According to PBEsol, CdGeS$_{2}$ in I4/mcm, tetragonal has a volume of 25.0 Å³/atom.

According to PET-OMAD-S (machine-learned potential), IrCu$_{2}$Al$_{3}$ in Cmmm, orthorhombic has a volume of 13.1 Å³/atom.

According to PBE, Sc3BN4 in I4/mmm has a volume of 10.6 Å³/atom.

At the SevenNet-0 (machine-learned potential) level, InAl$_{5}$As$_{6}$ in Cm, monoclinic shows a volume of 24.5 Å³/atom.

According to MACE-MPA-0 (machine-learned potential), Ru$_{3}$NiCuAl$_{3}$ in Amm2, orthorhombic (under biaxial strain of +0.5% in the (001) plane) has a volume of 13.2 Å³/atom.

At the GFN1-xTB (tight binding) level, Bi4SSeTe4 in C2/m, No. 12 shows a volume of 27.8 Å³/atom.

As measured, unstrained In2Ge2O7 (C2/m) has a volume of 12.73 Å³/atom (300 K, diffraction). According to PET-OMat-S (machine-learned potential), pyrochlore In$_{2}$Ge$_{2}$O$_{7}$ (under biaxial strain of +2% in the (001) plane) has a volume of 11.3 Å³/atom.

At the r2SCAN level, InGaAsSb in Pmm2 shows a volume of 28.7 Å³/atom.